First-principles data

antifluorite dimagnesium stannide (space group No. 225), on the lattice of Mg2Pb / DFT (PBEsol) / lowest optical phonon at the zone centre (negative if imaginary): 178.3 cm⁻¹
CsAu (space group Pm-3m) / RPBE+D3 / hole mass (harmonic mean over directions): 0.314 m_e
InB2N2P (space group No. 119) / DFT (PBE) (remark: doubtful: the gap is so narrow that the bands may be crossed or inverted) / calculated band gap: 0.1 eV
trimagnesium diantimonide (Mg3Sb2) (space group No. 164) / PBE+D2 / volume: 26 Å³ per atom; vs experiment: volume = 26.18 Å³/atom (diffraction)
rock-salt indium(II) telluride, at 4 GPa / PET-OMat-S (machine-learned potential) / volume: 29 Å³ per atom; vs experiment: InTe (Fm-3m) at ambient pressure: volume = 29.22 Å³/atom (diffraction)
antiperovskite Ca3NSb / revPBE+D3(BJ) / electron effective mass: 0.15 electron masses
zinc-blende ZnSe, +2.25% biaxial strain in the (001) plane, other dimensions held / mBJ / hole mass (harmonic mean over directions): 0.399 m_e; vs experiment: unstrained ZnSe (F-43m): hole mass = 0.6 m_e (density-of-states)
ScInN2 (space group No. 123) / DFT (PBEsol) / volume: 12 Å³ per atom
antifluorite Rb2S (space group Fm-3m), +1.6% biaxial strain in the (001) plane, other dimensions held / PBE+D3(BJ) (remark: doubtful) / hole mass (harmonic mean over directions): 3.194 m_e
Pb2SSe (space group No. 156) / revPBE (remark: without LO-TO splitting) / highest zone-center phonon: 189 cm⁻¹
MgHgS2 (space group No. 115), -3% uniaxial strain along [001] / DFT (PBEsol) / elastic constant C13: 52.48 GPa / elastic constant C33: 59.46 GPa / elastic constant C44: 23.72 GPa / energy relative to the unstrained cell: 1.483 meV/atom / Poisson's ratio (Hill average): 0.373 / longitudinal speed of sound in a polycrystal: 3.978 km/s
VW3 (space group Fm-3m) / DFT (r2SCAN) (remark: doubtful: it includes the strain energy of another functional's geometry) / energy of mixing from V and W in the Im-3m structure: -89.08 meV/atom
rock-salt lanthanum monoselenide (space group No. 225) / DFT (PBEsol) / phonon-limited resistivity at 300 K: 18 μΩ cm; vs experiment: resistivity = 50 μΩ cm (NaCl type)
TiWN (space group No. 129) / DFT (PBEsol) / calculated band gap: 0.0 eV
Mg6SbAs3 (space group No. 8) / DFT (PBEsol) / formation energy: -0.5 eV per atom
silver monoiodide (AgI) (space group No. 225) / DFT (PBE) / volume: 29 Å³ per atom; vs experiment: AgI (P6mm): volume = 34.45 Å³/atom (diffraction)
elemental sodium (Na) (space group No. 225) / DFT (r2SCAN) / electron-phonon coupling constant λ: 0.149 / electrons' mean free path at 300 K: 50.76 nm; vs experiment: Na (Im-3m): electron–phonon coupling constant = 0.16 (empirical, from tunnelling, Tc and specific heat)
NbZrN2 (space group P4/nmm) / DFT (r2SCAN) / density: 7.714 g/cm³ / mean distance to the nearest neighbour: 2.196 Å / lattice constant a: 3.181 Å / lattice constant c: 9.029 Å / mean distance from the Nb site to its 6 nearest neighbours: 2.250 Å
Ta3NbC4 (space group No. 123) / DFT (r2SCAN) / bulk modulus: 333 GPa
ScAlNAs (space group No. 156) / DFT (PBEsol) / density: 3.756 g/cm³ / mean distance to the nearest neighbour: 2.077 Å / lattice constant a: 3.756 Å / lattice constant c: 5.822 Å / mean distance from the Sc site to its 3 nearest neighbours: 2.184 Å
B1 yttrium monoarsenide, -3% biaxial strain in the (001) plane / DFT (r2SCAN) / energy relative to the unstrained cell: 32.03 meV/atom / mean in-plane stress, positive in tension: -7.494 GPa
NaLi2Rh3O6 (space group C2/m) / DFT (PBEsol) / transverse speed of sound in a polycrystal: 3.093 km/s / elastic Debye temperature: 480.0 K
calcite-type magnesium carbonate, +0.5% biaxial strain in the (0001) plane / TPSS / electron effective mass: 1.19 electron masses
Ru4GeSi3 (space group No. 146) / DFT (PBEsol) / formation energy: -0.6 eV per atom